We ran GGA-PBEsol on zinc sulfide (ZnS) (P6₃mc) (10 GPa) and found that its volume is 17.4 Å³ per atom. When ZnS (16-layer polytype, P63mc) at ambient pressure is measured, the volume is 19.78 Å³/atom (diffraction).
We ran PET-OMat-S (machine-learned potential) on Sc₂Hf₅ZrN₈ (I4/mmm) (6 GPa) and found that its volume is 11.4 Å³ per atom.
When RhAlCu₂ (Pmm2) is calculated with HSE, the volume is 13.0 Å³ per atom.
We ran PET-OMat-S (machine-learned potential) on CoCu₂ (P3̄m1) (-3% equibiaxial strain in (0001)) and found that its volume is 11.0 Å³ per atom.
When carbon disulfide (CS₂) (P4₂/mnm) (0.5 GPa) is calculated with PET-OMAD-S+D3(BJ) (machine-learned potential), the volume is 22.3 Å³ per atom.
When MgCd₃SeTe₃ (R3m) is calculated with r²SCAN, the volume is 33.0 Å³ per atom.
We ran WC on FeGaAl (I4mm) (at 2 GPa) and found that its volume is 12.6 Å³ per atom.
We ran r²SCAN on PtCoNiSi₆ (Imm2) and found that its volume is 13.7 Å³ per atom.
We ran MACE-MPA-0 (machine-learned potential) on Ti₂Co₂In (P4/mbm) and found that its volume is 14.7 Å³ per atom.
We ran MACE-MPA-0+D3(BJ) (machine-learned potential) on TeAsI (P2₁/m) and found that its volume is 32.0 Å³ per atom.
We ran HISS on Ba2PdNiSb2 (P-6m2) and found that its volume is 29.2 Å³ per atom.
When Zr2SSe3 (Pm) is calculated with r2SCAN+rVV10, the volume is 25.0 Å³ per atom.